First-principles data

formula, symmetry, case, method, remark, result, expt.
RuB2-type osmium diboride, -, (001)-plane biaxial strain: -1%, r2SCAN meta-GGA, -, bulk resistivity at room temperature 22.7 micro-ohm cm, "unstrained OsB2 (orthorhombic, Pmmn): resistivity 36 μΩ cm (ceramic, 300 K, four-probe ac resistivity)"
Ag2 Hf1 In1, Fm-3m, -, HSE06 hybrid DFT, -, electronic density of states near the Fermi level (within about 0.2 eV) 0.337 states/eV per atom; average vF 7.364 10⁵ m/s, -
Zr4GaSi, I422, -, HSEsol+SOC, -, computed bandgap energy 0.00 eV, -
Au3 B1 Ga2, Pmm2, -, HISS+SOC, -, volume per atom 15.9 A^3/atom, -
Ba2AlNbO6, Fm-3m, -, MACE-MPA-0 (machine-learned potential), -, min. optical phonon freq. at Γ (imag. as negative) 130.3 1/cm, -
S2 Se4 Ti3, P3m1, -, rVV10, -, min. optical phonon freq. at Γ (imag. as negative) 24.88 1/cm, -
Li1 Na2 O4 P1, I-42m, -, DFT (PBEsol), without LO-TO splitting, highest phonon wavenumber at q = 0 (without LO–TO splitting) 987 1/cm, -
Ag3 Ca1 Ga2, Cmmm, -, HSE06 hybrid DFT, -, bulk modulus B 67 GPa, -
Fe1 Mn1 Nb4 Ta4, Cmmm, -, MACE-MPA-0 (machine-learned potential), without LO-TO splitting, highest phonon wavenumber at q = 0 (without LO–TO splitting) 246 1/cm, -
Ca1 Cd2 Sb2, P-3m1, lattice parameters set to CaMg2Sb2 values, DFT (PBEsol), -, average nearest-neighbor distance 2.931 angstrom; average nearest-neighbor distance at the 4-coordinate Cd site 2.887 angstrom, -
LaLuSbTe, R3m, -, DFT (PBEsol), -, formation enthalpy -1.30 eV/atom, -
MgAgAs-type TiPtGe, -, uniaxial [001] strain of +1%, DFT-LDA, -, volume per atom 17.1 A^3/atom, -
Al1 Ge1 Mo6, Pm-3, -, r²SCAN+SOC, -, electronic density of states near the Fermi level (within about 0.2 eV) 0.461 states/eV per atom, -
Cu1 Ge1 P1 S1, R3m, applied [1-100]–[11-20] shear of +1.12%, HSE06 hybrid DFT, -, min. optical phonon freq. at Γ (imag. as negative) 76.65 1/cm, -
Hf1 S3 Te1 Zr1, P3m1, "(0001) in-plane biaxial strain of +1.5%, no out-of-plane cell relaxation", r²SCAN+D3(BJ), -, electronic density of states near the Fermi level (within about 0.2 eV) 0.170 states/eV per atom; E(ε) − E(0) 4.932 meV atom⁻¹; mean biaxial stress (tension positive) 2.128 GPa, -
Ge4 Pb1 Si3, R3m, -, DFT (PBEsol), without LO-TO splitting, highest phonon wavenumber at q = 0 (without LO–TO splitting) 379 1/cm, -
Mn3Si (trimanganese silicide), Pm-3m, -, r2SCAN meta-GGA, without LO-TO splitting, highest phonon wavenumber at q = 0 (without LO–TO splitting) 353 1/cm, -
Ge1 Ni1 Ti1, P-6m2, -, r²SCAN+rVV10, -, electronic density of states near the Fermi level (within about 0.2 eV) 0.621 states/eV per atom; average vF 3.185 10⁵ m/s, -
Br1 P1 Sr2, I41/amd, -, DFT-LDA, doubtful, static k value 13.4, -
As2 Cd1 Mg1 Rb2, P-4m2, lattice parameters set to K2MgCdAs2 values, HSE06 hybrid DFT, -, computed bandgap energy 1.41 eV, -
Fe1 Ir1 Se6 Sr1, P312, -, DFT (PBEsol), -, polycrystalline shear wave velocity 1.667 km/s; Debye temperature from elastic wave velocities 198.0 K, -
hexagonal cadmium sulphide, -, uniaxial [0001] strain of +2%, DFT (PBEsol), -, computed minimum direct band gap 1.022 eV, unstrained CdS (P63mc): band gap 2.42 eV (bulk)
ordered Sr0.2Ca0.8O, C2/m, (001)-plane biaxial strain: -1.6%, r²SCAN+D4, -, mean electronic dielectric constant ε∞ 3.540; orientationally averaged refractive index in the long-wavelength limit 1.882, -
TeSe2, R-3m, -, PET-MAD-S 1.6 (machine-learned potential), doubtful: it includes the strain energy of another functional's geometry, formation enthalpy -0.03 eV/atom, -